formula & space group & system & functional & result & expt. \\
\hline
CrFeB2 & I4_1md, No. 109 & - & SevenNet-l3i5 (machine-learned potential) & single-crystal elastic constant C44 141.8 GPa; polycrystalline Poisson's ratio ν (Hill average) 0.302; polycrystalline longitudinal sound velocity 7.971 km s⁻¹; aggregate shear-wave velocity V_S 4.245 km s⁻¹; Debye characteristic temperature from elastic data 697.9 K & - \\
TaP2 & C2/m, No. 12 & - & GGA-PBEsol & ⟨d_NN⟩ (Ta site, 8-fold coordination) 2.579 angstrom & - \\
ordered SnSe0.5Te0.5 & - & ultrathin sheet, in-plane ε_xx = ε_yy = +3% & r²SCAN & average electron effective mass 0.13 mₑ & - \\
Bi2O2Se & I4/mmm, No. 139 & - & GGA-PBEsol & lattice parameter a 3.874 angstrom; cell parameter along the c axis 12.15 angstrom; crystal density 9.635 g/cm³; nearest-neighbor distance averaged over all atoms 2.504 angstrom; min. Se–1NN distance 3.261 angstrom; d_max from Se to its first coordination shell 3.874 angstrom & a = 3.886, c = 12.207 Å (high-resolution X-ray diffraction) \\